Simulation summary

Al4As3Sb (Pm) by hybrid DFT (HSE06) => atomic volume 24.4 Å^3/atom
Sc2Sb2SeS5 (Pm) by r²SCAN+rVV10 => atomic volume 23.8 Å^3/atom
low-cristobalite AlPO4 (C222_1) by DFT (r2SCAN) => atomic volume 14.7 Å^3/atom; vs lab value: AlPO4 (P3121): volume 12.86 Å³/atom (diffraction)
PtMnBaO6 (P312) by DFT (r2SCAN) => atomic volume 14.4 Å^3/atom
PdRuSb (F-43m) by MS-B86bl => atomic volume 18.3 Å^3/atom
PuBr3 (Cmcm) by optPBE-vdW => atomic volume 30.8 Å^3/atom
Pt2TaSe4STe (Cm) by r²SCAN+D3(BJ) => atomic volume 22.1 Å^3/atom
MgZn3O4 (Pmmm) by SevenNet-0 (machine-learned potential) => atomic volume 10.1 Å^3/atom
CaBe2Ge2-type Co2ThP2 by DFT-PBEsol => atomic volume 14.3 Å^3/atom
Ga2InS4 (Pm) by rev-vdW-DF2 => atomic volume 20.5 Å^3/atom
Hg4RbCs3 (P1) by hybrid DFT (HSE06) => atomic volume 51.2 Å^3/atom
In3P2As (C2) by r²SCAN+D3(BJ) => atomic volume 26.3 Å^3/atom
SmKTe2 (R-3m) by DFT-PBEsol => atomic volume 36.1 Å^3/atom
Bi6Se2S4Te3 (Cm) by rev-vdW-DF2 => atomic volume 29.4 Å^3/atom
In4Al2P2SbAs3 (Pm) by PET-OMAD-S (machine-learned potential) => atomic volume 26.3 Å^3/atom
AlCuSeTe (I2_12_12_1) by DFT-PBEsol => atomic volume 24.1 Å^3/atom